Compound & Symmetry & System & Functional & Remark & Result & experiment \\
\hline
Li3Ga & Fm-3m & -3.6% biaxial strain in the (110) plane & PET-OMat-S (machine-learned potential) & - & lowest q = 0 optical phonon frequency ν$_{opt}$ (minus sign if imaginary) 206.2 cm^-1 & - \\
La2GeMoO8 & I-4 & - & vdW-DF-cx & - & volume 13.6 Å3/atom & - \\
Ag$_2$HSeI & P2$_1$/m & - & TASK & - & CBM effective mass 0.30 m_e & - \\
Rb3GaH6 & Fm-3m & - & WC & - & formation energy from the elements -0.09 eV per atom & - \\
delta-SnAu & - & - & DFT-LDA & - & volume 22.0 Å3/atom & volume = 22.35 Å³/atom (diffraction) \\
CuPtRuTa & Pmmm & - & r²SCAN & - & formation energy from the elements -0.42 eV per atom & - \\
GaY$_2$Si$_2$ & Immm & - & vdW-DF3-opt1 & - & calculated band gap 0.00 eV & - \\
Al$_2$GaInN$_4$ & C2/m & at p = 7.5 GPa & r²SCAN & - & maximum first-shell bond length around gallium 2.146 angstrom; ΔV/V$_0$ -2.918 % & - \\
RbAsS2 & Cc & +2% biaxial strain in the (010) plane, other dimensions held & r²SCAN & - & lowest q = 0 optical phonon frequency ν$_{opt}$ (minus sign if imaginary) 30.60 cm^-1; mean clamped-ion dielectric constant 3.848; zero-frequency electronic refractive index (directional average) 1.962 & - \\
B3 zinc oxide & - & - & GGA-PBEsol & - & volume 11.8 Å3/atom & ZnO (P63mc): volume = 11.90 Å³/atom (293 K, diffraction) \\
LaRbSe$_2$ & P$\bar{3}$m1 & - & PET-OMAD-S (machine-learned potential) & - & lowest q = 0 optical phonon frequency ν$_{opt}$ (minus sign if imaginary) 55.40 cm^-1; mean κ$_{lat}$ (T = 300 K) 1.527 W/mK; basal-plane (⊥ c) lattice thermal conductivity at T = 300 K 1.710 W/mK; c-axis component of the lattice thermal conductivity tensor at 300 K 1.161 W/mK; isotopically pure lattice thermal conductivity κ$_{pure}$ at 300 K, averaged over x, y and z 1.533 W/mK & - \\
Cr$_2$V$_3$ & Fmmm & - & vdW-DF-cx & - & mean density of states in a window of roughly ±0.4 eV centred on E$_F$ 1.187 states/eV per atom & - \\
Hf$_2$GeS$_4$Se$_2$ & Cm & ε_[010] = -0.5%, uniaxial & r2SCAN+D3(BJ) & doubtful: two programs disagree under rVV10 & maximum first-shell bond length around sulfur 2.557 angstrom & - \\
Mn$_2$CuAgO$_4$ & P$\bar{6}$m2 & - & PBEsol+DMFT & not the ground state & max. long-lived d moment (PM state) 3.885 Bohr magnetons; largest instantaneous d-shell moment m$_{inst}$ 3.966 Bohr magnetons & - \\
SnTi$_2$ & I4/mmm & +3.6% shear, axes [001] and [100] & rev-vdW-DF2 & without LO-TO splitting & highest-frequency Γ mode without LO–TO splitting 257 cm^-1 & - \\
Mg$_5$Ag & P$\bar{6}$2m & - & DFT-LDA & - & formation energy from the elements -0.08 eV per atom & - \\
wurtzite InN & P63mc & +5.4% shear strain between [1-100] and [11-20] & vdW-DF2 & - & total energy per atom referenced to zero strain 7.994 meV atom⁻¹; τ$_{shear}$ 2.754 GPa & - \\
Al$_2$MoTi$_3$ & P4/mmm & - & HISS & - & mean density of states in a window of roughly ±0.2 eV centred on E$_F$ 0.330 states/eV per atom & - \\
LuAuSSe & R-3m & - & PET-OMAD-S (machine-learned potential) & - & elastic modulus C$_{11}$ 85.82 GPa; elastic modulus C$_{12}$ 87.61 GPa; elastic modulus C$_{13}$ 49.31 GPa; elastic modulus C$_{33}$ 86.42 GPa; elastic modulus C$_{44}$ 25.12 GPa & - \\
TiAg3 & I4/mmm & - & r²SCAN & - & calculated band gap 0.00 eV & - \\
magnesium metastannate & Pnma & - & r²SCAN & - & lowest q = 0 optical phonon frequency ν$_{opt}$ (minus sign if imaginary) -146.7 cm^-1 & - \\
GaIn$_2$Au$_3$O$_6$ & C2/m & - & GGA-PBEsol & - & volume 13.7 Å3/atom & - \\
Sr$_2$FrF$_5$ & I4/mmm & - & GGA-PBEsol & - & lowest q = 0 optical phonon frequency ν$_{opt}$ (minus sign if imaginary) -38.98 cm^-1; mean clamped-ion dielectric constant 2.351; zero-frequency electronic refractive index (directional average) 1.533; linear birefringence (e-ray index minus o-ray index) -0.032 & - \\
Tl3NbO4 & Imm2 & at 4 GPa & RS-DDH & - & calculated minimum direct band gap 3.647 eV & - \\